| formula | symmetry | system | functional | remark | result | observed |
|---|---|---|---|---|---|---|
| monoclinic YSeF | C2/m | - | DSH | - | computed lowest direct bandgap 3.970 eV | - |
| tetragonal Pb2AgCa | P4/nmm | - | DFT-r2SCAN | - | compression modulus 45 GPa | - |
| CsTmS2 | R-3m | +1% biaxial strain in the (0001) plane | DFT-PBEsol | - | strain perpendicular to the (0001) plane -0.555 % | - |
| cubic perovskite NbNaO3 | - | under an applied pressure of 2 GPa | DFT-PBEsol | doubtful | average electron effective mass 0.38 m0 | - |
| monoclinic PtHf3S6Se2 | C2/m | - | rev-vdW-DF2 | - | computed energy band gap 0.54 eV | - |
| monoclinic C10H12N2 | P2_1/c | under an applied pressure of 2 GPa | evGW@r2SCAN | - | computed energy band gap 6.64 eV | - |
| triclinic C4H8N3O4P | P1 | under an applied pressure of 3 GPa | SevenNet-0+D3(BJ) (machine-learned potential) | - | average volume per atom 8.4 Å³/atom | C4H8N3O4P (P1) at ambient pressure: volume = 9.61 Å³/atom (293 K, diffraction) |
| monoclinic InBa2SbP | P2_1/m | - | DFT-r2SCAN | - | average volume per atom 36.4 Å³/atom | - |